The (100) surface of Mg5S4Te (I-4m2) (6.2 Å film) was studied in DFT (LDA) (remark: doubtful: it includes the strain energy of another functional's geometry), where its surface energy equals 0.68 J/m².
Within DFT-PBEsol, Li6SbAs (R-3m) is found to have a cell volume per atom of 15.6 A^3/atom.
ZrSi2-type HfGe2 (001) (3.8 Å thick) was studied in DFT-PBE, where its computed bandgap energy equals 0.00 eV. In experiments on bulk HfGe2 (Cmcm), the band gap is 0 eV (a metal, no gap).
InGa2AlO6 (R3) was studied in DFT-PBE, where its unit-cell parameter a equals 5.143 Å and its c lattice constant equals 13.65 Å.
Within DFT-PBE, LaSc3Co4Te4 (P-43m) (remark: doubtful) is found to have a hole effective mass (harmonic mean over directions) of 0.357 mₑ.
Within PET-MAD-S 1.6 (machine-learned potential), galena (PbS) (Fm-3m) is found to have a cell volume per atom of 26.8 A^3/atom. When it is measured, the volume is 25.98 Å³/atom (200 K, diffraction).
Within r2SCAN+rVV10, NbP (110) (I4_1md) (8.2 Å thick) (remark: doubtful: the gap is so narrow that the bands may be crossed or inverted) is found to have a computed lowest direct bandgap of 0.222 eV.
Within r2SCAN+rVV10, As at the S position (site 2 of 4) in InGa3S4 (P3m1) (substituted fraction x = 1/16) is found to have a M_tot per cell of 0.981 μ_B and a maximum spin magnetic moment on a single atom of 0.295 μ_B.
Within r2SCAN+D3(BJ), Na at the Sr position in SrCaTi2O6 (I-42m) (substituted fraction x = 1/4) is found to have a substitution energy E_sub of 5.18 eV.
Zn5S4Te (100) (I-4m2) (5.9 Å thick) was studied in DFT-HSE06, where its computed lowest direct bandgap equals 2.398 eV.
Within PET-OMat-S (machine-learned potential), BaSrHfZrO6 (Pmmm) (remark: doubtful: the cell and its end members may not have kept one structure) is found to have an alloy formation enthalpy from the P4/mmm parent compounds Ba2HfZrO6 and Sr2HfZrO6 of 1.719 meV atom⁻¹.
Ga at the Ni position in FePt2Ni (P4/mmm) (substituted fraction x = 1/8) was studied in SevenNet-l3i5 (machine-learned potential) (remark: not the ground state), where its substitution energy E_sub equals -0.71 eV.
Within BLYP+D3(BJ), the neutral As vacancy in In2PAs (P-4m2) (32 atoms per supercell) (remark: doubtful) is found to have a M_tot per cell of 0.000 μ_B and a maximum spin magnetic moment on a single atom of 0.000 μ_B.
In at the Si position in YFe2Si2 (I4/mmm) (substituted fraction x = 1/10) was studied in DFT-PBEsol, where its unit-cell parameter a equals 3.935 Å, its c lattice constant equals 9.643 Å, its average distance from the impurity site to the 5 nearest atoms equals 2.501 Å and its relative change in mean atomic volume equals 3.099 %.
Within SevenNet-l3i5 (machine-learned potential), SnSiO4 (C2) is found to have a compression modulus of 24 GPa.
InGaAl2Sb4 (010) (Cm) (4.4 Å thick) was studied in PET-OMat-S (machine-learned potential), where its surface energy equals 0.39 J/m².